DFT results

OFR2 gives ordered Ga<sub>0.25</sub>Al<sub>0.75</sub>N (No. 12) (ε<sub>biax</sub> = -3% in the (001) plane, all other strains zero) a calculated bandgap energy of 3.53 eV. Experimentally, Ga0.25Al0.75N (alloy, wurtzite, P63mc) has a band gap of 5.25 eV (film, 300 K, deep-UV photoluminescence). MACE-MPA-0 (machine-learned potential) gives CaCo<sub>2</sub>Ge<sub>2</sub> (No. 139) a lowest ω<sub>opt</sub>(Γ) (< 0 if imaginary) of 120.0 cm^-1. SevenNet-l3i5 (machine-learned potential) gives TiAg (No. 51) (remark: without LO-TO splitting) a top zone-centre optical mode of 204 cm^-1. HSE gives β-Si3N4 (P63/m) (-1% uniaxial strain along [0001]) a calculated E<sub>g</sub> (direct) of 6.167 eV. Experimentally, unstrained Si3N4 (γ, spinel, Fd-3m) has a band gap of 5.05 eV. LAK predicts that ordered CaHf<sub>0.5</sub>Zr<sub>0.5</sub>As<sub>2</sub> (No. 10) has an average DOS within approximately ±0.2 eV of the Fermi level of 0.098 states/eV per atom. PET-OMAD-S (machine-learned potential) gives ordered Cs<sub>0.5</sub>K<sub>0.5</sub>CdAs (No. 99) a G<sub>Hill</sub> of 14.05 GPa, a Hill-averaged Young's modulus of 34.55 GPa, a C11 of 54.00 GPa, a C12 of 10.06 GPa, a C13 of 12.76 GPa and a C33 of 24.36 GPa. r²SCAN gives MgTiGa6 (P4/mmm) a heat of formation of -0.17 eV per atom. PET-MAD-S 1.6+D3(BJ) (machine-learned potential) predicts that In3Al2Sb5 (Imm2) has a heat of formation of -0.21 eV per atom.